compound; space group; method; result; measured
Hf-Co-Sn compound HfCo₄Sn; F4̄3m, cubic; DFT (r2SCAN); "imaginary part of the dielectric constant due to interband transitions at 3 eV 19; imaginary part of the dielectric constant due to interband transitions at 5 eV 10"; -
Zr-Pd-Sn compound ZrPd₆Sn; P4/mmm, tetragonal; DFT (r2SCAN); Fermi-level DOS including spin-orbit effects 0.21 per eV per atom; -
rubidium scandium oxide (RbScO₂); P6₃/mmc, hexagonal; r2SCAN shifted to the HSE06 gap; "direct absorption onset at α = 1 μm⁻¹ 5.57 eV; computed absorption threshold measured from the band-gap energy 0.48 eV; direct absorption onset at α = 10 μm⁻¹ 5.85 eV; α_direct at λ = 589 nm 0.00 per μm; theoretical maximum power conversion efficiency of a 0.5 μm thick solar cell from direct absorption 0.0 %"; -
Ca-Au-In compound Ca₄Au₁₀In₃; Cmce, orthorhombic; DFT (r2SCAN); "imaginary part of the dielectric constant due to interband transitions at 0.5 eV 117; imaginary part of the dielectric constant due to interband transitions at 0.75 eV 86; imaginary part of the dielectric constant due to interband transitions at 1 eV 66; imaginary part of the dielectric constant due to interband transitions at 1.25 eV 46; imaginary part of the dielectric constant due to interband transitions at 1.5 eV 30; imaginary part of the dielectric constant due to interband transitions at 2 eV 16"; -
cubic perovskite CsCdCl₃; -; DFT (r2SCAN); band gap E_g neglecting spin-orbit coupling (r2SCAN) 2.53 eV; CsCdCl3 (P63/mmc): optical gap 4.75 eV (optical absorption)
Ni6IrZn5; Immm; DFT (r2SCAN); "Drude plasma frequency 3.15 eV; v_F,rms 2.64 ×10⁵ m/s; interconnect figure of merit ρλ 14.7 ×10⁻¹⁶ Ω m²; lowest free-carrier plasma energy 2.88 eV; largest principal plasma frequency 3.55 eV; electrical resistivity times electron mean free path (ρ·λ) for transport along the best axis 11.0 ×10⁻¹⁶ Ω m²"; -
Au2ZrGe; P4/mmm; DFT (r2SCAN); "σ_abs/V for a small spherical nanoparticle in water at λ = 400–700 nm 13 μm²/μm³; σ_abs/V for a small spherical nanoparticle in water at λ = 700–1350 nm 4.6 μm²/μm³"; -
Y-Ru-Al compound Y₂Ru₂Al; Immm, orthorhombic; DFT (r2SCAN); "σ_abs/V for a small spherical nanoparticle in water at λ = 400–700 nm 14 μm²/μm³; σ_abs/V for a small spherical nanoparticle in water at λ = 700–1350 nm 5.1 μm²/μm³"; -